{"formula": "dinickel orthosilicate spinel", "xc": "HSE06 hybrid DFT", "largest spin moment on one atom [μB]": 1.713, "lab value": "Ni2SiO4 (Pnma): ordered moment 2.03 μB (for Ni, 2 K, neutron powder diffraction)"}
{"formula": "tetragonal Rb2LiDyBr6", "sg": "P4/mmm", "xc": "r2SCAN meta-GGA", "largest spin moment on one atom [μB]": 4.798}
{"formula": "monoclinic Ba6Ni2S7O", "sg": "C2", "xc": "HSE06 hybrid DFT", "largest spin moment on one atom [μB]": 1.301}
{"formula": "K2LiCrF6", "sg": "Fm-3m", "case": "Pt substituting for Cr, 1 in 4", "xc": "r2SCAN meta-GGA", "largest spin moment on one atom [μB]": 2.841}